SevenNet-l3i5 (machine-learned potential) predicts that zirconium diphosphide (space group Pnma, orthorhombic) has a volume of 16.9 Å³ per atom. Measurements on it find a volume of 16.69 Å³/atom (diffraction). PBEsol predicts that Si2CGe (space group P3m1, trigonal) has a volume of 15.7 Å³ per atom. r2SCAN gives the Pt-Cu compound PtCu (space group C2/m, monoclinic) a volume of 13.6 Å³ per atom. PET-OMat-S (machine-learned potential) predicts that tetragonal thallium monoselenide has a volume of 30.4 Å³ per atom. As measured, it has a volume of 28.02 Å³/atom (diffraction). PET-OMat-S (machine-learned potential) gives manganese disulfide (space group Pa-3, cubic) a volume of 13.6 Å³ per atom. LDA gives Cs2PdPt2Se4 (space group Fmmm) a volume of 27.1 Å³ per atom. r2SCAN gives the W-Co compound WCo2 (space group Fd-3m, cubic) (remark: doubtful) a volume of 12.3 Å³ per atom. PET-MAD-S 1.6 (machine-learned potential) predicts that TiMo3N2 (titanium molybdenum nitride) (space group Imm2, orthorhombic) has a volume of 11.9 Å³ per atom. PET-OMat-S (machine-learned potential) predicts that tin triphosphide (space group R-3m, rhombohedral) has a volume of 21.4 Å³ per atom. As measured, it has a volume of 20.65 Å³/atom (diffraction). PBEsol predicts that Sr2HfTiO6 (strontium hafnium titanium oxide) (space group P4/mmm, tetragonal) has a volume of 12.8 Å³ per atom. PET-OMat-S (machine-learned potential) predicts that PtPdNi2Si2Ge2 (space group Pm, monoclinic) has a volume of 14.5 Å³ per atom. MACE-MPA-0 (machine-learned potential) gives InAlSe3 (indium aluminum selenide) (space group Cc, monoclinic) a volume of 28.5 Å³ per atom.